Simulation summary

Q: What does PET-OMat-S (machine-learned potential) give for KNaSnPbBr₆ (#146)?
A: The modulus of rigidity (Hill average) is 4.63 GPa, the Young's modulus (Voigt–Reuss–Hill average) is 12.73 GPa, the elastic stiffness coefficient c11 is 21.82 GPa, the elastic stiffness coefficient c12 is 14.08 GPa, the elastic stiffness coefficient c13 is 14.26 GPa and the elastic stiffness coefficient c33 is 21.87 GPa.

Experiment gives GaSb (F-43m) a thermal conductivity of 40 W/(m K) (300 K).
Task: estimate the DFT (r2SCAN) result for zinc-blende GaSb (#216).
Answer: κl,avg (300 K) 38.74 W/m-K and average κL at 300 K (isotopically pure) 39.77 W/m-K

Q: What does DFT (r2SCAN) give for In₃Ga₂AlP₆ (#156)?
A: The softest optical mode frequency at q = 0 (negative if unstable) is 40.28 cm⁻¹, the κl,avg (300 K) is 30.20 W/m-K, the κph(300 K) perpendicular to the c axis is 35.46 W/m-K and the average κL at 300 K (isotopically pure) is 30.59 W/m-K.

Q: What does DFT (r2SCAN) give for PbCrF₆ (#148) (using the PbMoF₆ cell parameters) (remark: doubtful: it relaxed to a cell whose proportions differ from the given one's by over 8%)?
A: The total magnetic moment per atom is 0.2 μ_B/atom.

Q: What does DFT-PBEsol give for CdSiGeO5 (C2/c)?
A: The softest optical mode frequency at q = 0 (negative if unstable) is 16.14 cm⁻¹, the average ε∞ is 4.047 and the orientationally averaged refractive index in the long-wavelength limit is 2.012.

Task: estimate the PET-OMat-S (machine-learned potential) result for ZrTiW₄Mo₆ (#12).
Answer: modulus of rigidity (Hill average) 88.69 GPa, Young's modulus (Voigt–Reuss–Hill average) 235.9 GPa, Poisson's ratio (Hill) 0.330, aggregate compressional wave velocity VP 5.328 km/s, S-wave velocity of the polycrystalline material 2.683 km/s and θD from elastic constants 353.4 K

Q: What does WC give for fluorite-type FeSi₂ ((001) plane strained biaxially by +2.4%)?
A: The density of states within about 0.2 eV of the Fermi energy is 0.866 states/eV per atom, the average vF is 4.042 10⁵ m/s, the strain-induced change in total energy is 5.450 meV/atom and the average of the two in-plane principal stresses (tension taken as positive) is 3.509 GPa.

Task: estimate the r2SCAN+SOC result for Ba₂Cd₂Au₄ZnHg (#21).
Answer: average volume per atom 25 Å3/atom

Q: What does SCAN0 give for YSeO3F (P21/m)?
A: The calculated electronic band gap is 6.4 eV.

Task: estimate the DFT (r2SCAN) result for Mg2CdHgTe4 (I-4).
Answer: electron band mass 0.15 mₑ

Q: What does DD-r2SCANH give for SiBr2Cl (C2/m)?
A: The calculated Eg^dir is 7.332 eV.

Task: estimate the r2SCAN+D3(BJ)-ATM result for K₂CdTiO₄ (#82).
Answer: average volume per atom 17 Å3/atom